Formula  Space group  System  Method  Result  measured
CsTiF4  P4/nmm  -  r2SCAN+U  atomic volume 17 Å³ per atom  volume 16.91 Å³/atom (diffraction)
MgPtI4  P21/c  -  optB86b-vdW  magnetization M 0.0 μB/atom  -
Si7O2N7H3  P1  -  DFT-r2SCAN  atomic volume 13 Å³ per atom  -
CeTa4B5  Cmcm  -  DFT-PBE  maximum atomic magnetic moment μ_max 0.32 μB; spontaneous magnetization 0.00 T; absolute value of the spin polarization at EF 0.0 %; FM stabilisation energy against the most favourable competing order -5 meV per magnetic atom  -
HfGeTe  P4/nmm  -  r2SCAN+rVV10  formation energy per atom -0.8 eV atom⁻¹  -
Ta6Ni7Ir2Pt5  C2/m  -  DFT-r2SCAN  atomic volume 14 Å³ per atom  -
Fe2ScNbO6  P1  -  r2SCAN+U  atomic volume 11 Å³ per atom  -
K2MgSbI  P4/nmm  -  optB86b-vdW  computed electronic band gap 1.3 eV  -
ScHS  P63/mmc  -  DFT-PBE  ρ_calc 3.42 g/cm^3; energy relative to competing phases -27 meV per atom; cohesive energy 4.48 eV atom⁻¹  -
Rb2Mg2AsP  P4mm  -  the Wannier-Mott model (on r2SCAN's masses and permittivity)  computed exciton binding energy Eb accounted for in the optical band gap 0.06 eV  -
ZrRhBi  F-43m  -  DFT-HSE06  computed Eg (direct) 1.81 eV  -
BaNiF6  R-3  -  r2SCAN+rVV10  ρ_calc 5.01 g/cm^3; energy relative to competing phases -146 meV per atom; cohesive energy 4.38 eV atom⁻¹  -
ZrPtSn  P-62m  -  DFT-r2SCAN  atomic volume 20 Å³ per atom  -
Cs2KAgF6  Fm-3m  -  r2SCAN+rVV10  magnetization M 0.0 μB/atom  -
BaBOF3  P21/c  -  DD-r2SCANH with spin-orbit coupling  computed electronic band gap 12.0 eV  -
PbSn4Te5  I4/mmm  -  DFT-HSE06  computed Eg (direct) 0.35 eV  -
LiBa4AsSe3  P3m1  -  DFT-r2SCAN  magnetization M 0.0 μB/atom  -
LiCuGa2Te4  I-42m  -  DFT-HSE06  computed electronic band gap 1.0 eV  -
Pb2Mg5Se7  R-3m  -  r2SCAN+rVV10  ρ_calc 5.69 g/cm^3; energy relative to competing phases 36 meV per atom; cohesive energy 3.65 eV atom⁻¹  -
CuSn  P-6m2  -  r2SCAN+rVV10  formation energy per atom 0.2 eV atom⁻¹  -
Ca3FeRhO6  R-3c  -  DFT-r2SCAN  atomic volume 12 Å³ per atom  volume 11.94 Å³/atom (diffraction)
LaTiGe3  P63/mmc  -  DFT-r2SCAN  ρ_calc 6.58 g/cm^3; energy relative to competing phases -55 meV per atom; cohesive energy 4.83 eV atom⁻¹; density of states at the Fermi energy 0.25 per eV per atom  -
K2CaSnO4  P2/m  gap: HSE06, wavelength: 589, thickness: 500  r2SCAN with independent particles and HSE06's gap, at long wavelengths  long-wavelength refractive index (IPA) 1.80; long-wavelength birefringence in the independent-particle approximation 0.054  -
TaN  P-62m  -  DFT-r2SCAN  magnetization M 0.0 μB/atom  -
VCoCuAl4  P4/mmm  -  DFT-r2SCAN  atomic volume 14 Å³ per atom  -
Cs2PdBi2  Cmcm  -  r2SCAN with spin-orbit coupling  Eg (r2SCAN+SOC) 0.70 eV  -
Cs2PdI4  P4/mmm  -  DFT-HSE06  computed electronic band gap 1.9 eV  -
LiCrS2  R-3m  -  DFT-PBE  computed electronic band gap 1.1 eV  -
NaVWO6  P312  -  DFT-r2SCAN  atomic volume 12 Å³ per atom  -
RbCdHfF7  Cmcm  -  DFT-r2SCAN  atomic volume 16 Å³ per atom  -
Ca2NiF7  C2/m  -  r2SCAN+U  atomic volume 14 Å³ per atom  -
CsNaAs2O6  C2  -  DFT-r2SCAN  formation energy per atom -1.6 eV atom⁻¹  -